Computed values

Crystal  Space group  System  Method  Remark  Result  observed
NaRhS2  P-3m1  -  PBEsol  -  lowest zone-centre optic mode frequency (negative when imaginary) 122.2 1/cm  -
Lu6TeO12  R-3  -  HSE06  -  V/N 12.9 Å³ per atom  -
scandium sesquiselenide  Pnma  +3% biaxial strain in the (001) plane  SevenNet-0 (machine-learned potential)  -  strain-induced change in total energy 9.436 meV per atom; average in-plane normal stress (+ tensile, − compressive) 2.239 GPa  -
Rb2TeS2  Cmc21  -  r²SCAN  -  longest center-to-vertex distance in the Rb coordination polyhedron 3.979 angstrom  -
TiPdAu  I4mm  -1% biaxial strain in the (110) plane  PBEsol  -  density of states N(E) averaged over approximately EF ± 0.2 eV 0.504 states/eV per atom; mean magnitude of the group velocity on the Fermi surface 3.710 10⁵ m/s; strain-induced change in total energy 3.943 meV per atom; average in-plane normal stress (+ tensile, − compressive) -4.197 GPa  -
Zr2MoWGe4Si4  C222  -  r²SCAN  without LO-TO splitting  highest-frequency Γ mode without LO–TO splitting 401 1/cm  -
La2RhPtGa6  Amm2  -  r²SCAN  -  ΔEf -0.84 eV atom⁻¹  -
TlMgRhI6  P312  -  revPBE0  -  calculated direct band gap 3.043 eV; arithmetic mean of the Voigt and Reuss shear moduli 5.99 GPa; Young's modulus (Voigt–Reuss–Hill average) 15.45 GPa; single-crystal elastic constant C11 30.25 GPa; single-crystal elastic constant C12 12.15 GPa; single-crystal elastic constant C13 6.67 GPa  -
CsHO  Cmc21  -3% biaxial strain in the (001) plane  DD-r²SCANH  -  calculated electronic band gap 7.52 eV  -
RuAl4  P-6m2  on the lattice of AgAl4  PBEsol  -  density of states N(E) averaged over approximately EF ± 0.2 eV 0.521 states/eV per atom  -
K2InBiIBr5  P1  -  MS-B86bl  doubtful: it includes the strain energy of another functional's geometry  ΔEf -1.08 eV atom⁻¹  -
VSnS2Se2  P-3m1  -  r²SCAN+D3(BJ)  -  density of states N(E) averaged over approximately EF ± 0.2 eV 0.278 states/eV per atom; spin polarisation near the Fermi level 84.82 %; arithmetic mean of the Voigt and Reuss shear moduli 10.91 GPa; Young's modulus (Voigt–Reuss–Hill average) 29.76 GPa; single-crystal elastic constant C11 87.95 GPa; single-crystal elastic constant C12 68.95 GPa  -
HfZr2SiO8  I-42m  at 15 GPa  PBEsol  -  V/N 10.0 Å³ per atom  -
indium(III) phosphide  -  +2% biaxial strain in the (110) plane, other dimensions held  CHGNet 0.3.0 (machine-learned potential)  without LO-TO splitting  highest-frequency Γ mode without LO–TO splitting 215 1/cm  unstrained InP (zinc blende (B3), F-43m): highest zone-centre phonon 306.9 cm⁻¹ (confocal micro-Raman)
YZrZn2  Fm-3m  -  r²SCAN  -  ρ(300 K) 62.5 μΩ·cm  -
ordered InGaS2.5Se0.5  C2  -  SevenNet-l3i5 (machine-learned potential)  -  ΔEf -0.46 eV atom⁻¹  -